compound  symmetry  system  method  mean atomic volume [Å³ per atom]  experimental value
In$_4$GaP$_3$Sb$_2$  R3m, rhombohedral  +0.8% (11$\bar{2}$0) biaxial strain  BLYP+D3  30  -
double perovskite Ba$_2$ScTaO$_6$  -  -  PET-MAD-S 1.6 (machine-learned potential)  14  -
Sc4InN5  Immm  -  DFT (PBEsol)  11  -
MgO2  Pa-3  -1% biaxial strain in the (001) plane  DFT (PBEsol)  9  -
Ca$_2$Ir$_3$Si  R$\bar{3}$m, rhombohedral  -  HISS  17  -
CuIn$_2$PSe$_2$  I$\bar{4}$m2, tetragonal  P = 4 GPa  PET-OMAD-S (machine-learned potential)  23  -
KNa$_2$SbO$_4$  I$\bar{4}$2m, tetragonal  -  r2SCAN meta-GGA  16  -
Ga5P4As  I-4  -  GFN1-xTB (tight binding)  23  -
Rb$_3$ClBr$_2$  Immm, orthorhombic  -  r2SCAN+D3(BJ)-ATM  39  -
RuAl  R-3m  -  DFT (PBEsol)  13  RuAl (Pm-3m): volume 13.39 Å³/atom (diffraction)
Ta7Al  Cmmm  -  DFT (PBEsol)  17  -
Ca$_8$AgAu$_3$  P422, tetragonal  -  DFT (PBEsol)  29  -